Calculations on Ba$_{2}$CdB$_{2}$O$_{6}$(1 0 0) (#12) (12.7 Å film) with DFT (r2SCAN) yield a conduction band minimum below the vacuum level of 1.08 eV.
With DFT-PBEsol, we obtain for SrMn2F6 (C2/m) (remark: not the ground state) an effective mass of electrons of 0.57 mₑ.
Calculations on neutral Ar at an interstitial site in Zr$_{2}$Ti$_{2}$GeSi (#99) (24-atom cell) with DFT (r2SCAN) yield a maximum host-atom displacement of 0.252 Å.
Calculations on Y$_{5}$Pt$_{2}$Ag (#140) with DFT (r2SCAN) yield a DOS within ~0.4 eV of E$_{F}$ of 0.963 states/eV per atom.
Calculations on a Tl atom occupying an In lattice site in InGaAlP$_{3}$ (#4) (1 in 8) with DSH yield a calculated widest DOS gap near the Fermi level E$_{F}$ of 2.293 eV and a calculated energy gap between occupied and unoccupied states of 2.293 eV.
In experiments on CuPdBiSe3 (P212121), the volume is 22.66 Å³/atom (diffraction). Calculations on CuPdBiSe3 (P212121) with DFT-PBEsol yield an atomic volume of 21.9 A^3/atom.
Calculations on a film with its surfaces parallel to the (111) planes of Hf$_{2}$Co$_{6}$B (about 9 Å thick (on the ordered crystal's own axes), with Ni for the outermost Co) with DFT (r2SCAN) yield a DOS within ~0.2 eV of E$_{F}$ of 0.412 states/eV per atom, a spin polarization ratio near the Fermi energy of -38.06 % and a highest spin magnetic moment among all atomic sites of 0.824 μ_B.
With HSE06+D3(BJ), we obtain for an I atom occupying a S lattice site in orthorhombic SiS$_{2}$ (#72) (1 in 24) a substitutional energy of 2.29 eV.